DFT results

compound; space group; case; method; remark; result; measured
CrB₂; R3̄m, no. 166; (101̄0) plane strained biaxially by +1.2%; r2SCAN; -; "lattice parameter along the a axis 2.905 Å; c lattice constant 19.34 Å; calculated density 5.146 g/cc; avg. NN distance r_NN 1.860 Å; d_min(Cr–first shell) 2.106 Å; longest Cr bond length in the first coordination shell 2.240 Å"; unstrained CrB2 (P6/mmm): density 5.2 g/cm³
SeO₂; Pmc2₁, no. 26; (100) plane strained biaxially by -0.75%; HSE06+D3; -; "lattice parameter along the a axis 5.074 Å; cell parameter along the b axis 4.469 Å; c lattice constant 7.744 Å; calculated density 4.199 g/cc; avg. NN distance r_NN 1.676 Å; longest O bond length in the first coordination shell 1.791 Å"; unstrained SeO2 (downeyite, P42/mbc): density 4.161 g/cm³ (X-ray)
ordered Hf₀.₅Zr₀.₅C; P4/mmm, no. 123; -; r2SCAN; -; "lattice parameter along the a axis 3.304 Å; c lattice constant 4.673 Å; calculated density 9.558 g/cc; avg. NN distance r_NN 2.337 Å"; -
MnFe; Cmmm, no. 65; -; PBEsol; doubtful; "lattice parameter along the a axis 3.468 Å; cell parameter along the b axis 10.38 Å; c lattice constant 3.473 Å; calculated density 8.827 g/cc; avg. NN distance r_NN 2.435 Å; d_min(Mn–first shell) 2.437 Å"; -
Pd₄Pt₄Si₃Ge; I4mm, no. 107; -; PBEsol; -; "lattice parameter along the a axis 5.363 Å; c lattice constant 12.50 Å; calculated density 12.59 g/cc; avg. NN distance r_NN 2.359 Å"; -
CoPt₃GeSi₃; Pm, no. 6; (010) plane strained biaxially by -0.8%; r2SCAN; -; "lattice parameter along the a axis 5.376 Å; cell parameter along the b axis 3.592 Å; c lattice constant 5.963 Å; calculated density 11.55 g/cc; avg. NN distance r_NN 2.357 Å; d_min(Co–first shell) 2.319 Å"; -
AgPbBi2Te4; P2/m; at 2 GPa; PBEsol; -; "lattice parameter along the a axis 7.410 Å; cell parameter along the b axis 4.579 Å; c lattice constant 7.446 Å; calculated density 8.799 g/cc; avg. NN distance r_NN 3.032 Å"; -
1T-VS2; P-3m1; at 3 GPa; r2SCAN+D3(BJ); -; "lattice parameter along the a axis 3.147 Å; c lattice constant 5.565 Å; calculated density 4.003 g/cc; avg. NN distance r_NN 2.322 Å; d_min(S–first shell) 2.322 Å; longest S bond length in the first coordination shell 2.322 Å"; VS2 (P-3m1) at ambient pressure: a = 3.231, c = 5.709 Å (powder, 5 K, synchrotron X-ray diffraction)
GaAl₂C; P6₃/mmc, no. 194; -; r2SCAN; -; "lattice parameter along the a axis 3.051 Å; c lattice constant 13.21 Å; calculated density 4.233 g/cc; avg. NN distance r_NN 2.250 Å"; -
C₁₅H₁₀O₂; P1̄, no. 2; P = 3 GPa; HSE06+D3; -; "lattice parameter along the a axis 3.540 Å; cell parameter along the b axis 9.014 Å; c lattice constant 14.29 Å; calculated density 1.675 g/cc; avg. NN distance r_NN 1.145 Å; d_min(C–first shell) 1.076 Å"; C15H10O2 (P-1): a = 3.89, b = 9.384, c = 14.852 Å (single crystal, 296 K, single-crystal X-ray diffraction, on the paper's own axes)
Ti₄GeN₂; Cmcm, no. 63; -; r2SCAN; -; "lattice parameter along the a axis 3.189 Å; cell parameter along the b axis 10.21 Å; c lattice constant 10.63 Å; calculated density 5.608 g/cc; avg. NN distance r_NN 2.153 Å"; -
LuCuO₂; R3̄m, no. 166; -2.4% uniaxial strain parallel to [11̄00]; HSE06; -; "lattice parameter along the a axis 3.395 Å; c lattice constant 17.28 Å; calculated density 7.700 g/cc; avg. NN distance r_NN 1.928 Å; d_min(Cu–first shell) 1.830 Å; longest Cu bond length in the first coordination shell 1.830 Å"; -
BaAl₂O₄; P6₃22, no. 182; (0001) plane strained biaxially by -1.2%; HSE06; -; "lattice parameter along the a axis 5.147 Å; c lattice constant 8.935 Å; calculated density 4.137 g/cc; avg. NN distance r_NN 1.905 Å; d_min(Al–first shell) 1.744 Å; longest Al bond length in the first coordination shell 1.744 Å"; "unstrained BaAl2O4 (H2_8, P6322): a = 5.22, c = 8.78 Å; unstrained BaAl2O4 (P63): density 3.99 g/cm³"
Sr2Si3; Cmcm; +1.2% biaxial strain in the (001) plane; r2SCAN; -; "lattice parameter along the a axis 4.831 Å; cell parameter along the b axis 26.00 Å; c lattice constant 3.989 Å; calculated density 3.441 g/cc; avg. NN distance r_NN 2.757 Å; d_min(Si–first shell) 2.354 Å"; unstrained Sr2Si3 (phase not stated): density 3.197 g/cm³ (X-ray)
marcasite FeS₂; -; +2.4% uniaxial strain parallel to [010]; r2SCAN; -; "lattice parameter along the a axis 4.421 Å; cell parameter along the b axis 5.531 Å; c lattice constant 3.373 Å; calculated density 4.831 g/cc; avg. NN distance r_NN 2.226 Å; d_min(Fe–first shell) 2.251 Å"; "FeS2 (marcasite, Pnnm): a = 4.447, b = 5.429, c = 3.385 Å (single crystal, 160 K, Pnnm setting, single-crystal X-ray diffraction, on the paper's own axes); unstrained FeS2 (marcasite, Pnnm): density 4.89 g/cm³"
C5RuSe5; C2/c; at 4 GPa; r2SCAN+rVV10; -; "lattice parameter along the a axis 12.22 Å; cell parameter along the b axis 7.283 Å; c lattice constant 11.17 Å; calculated density 4.148 g/cc; avg. NN distance r_NN 1.699 Å; d_min(Se–first shell) 1.672 Å"; -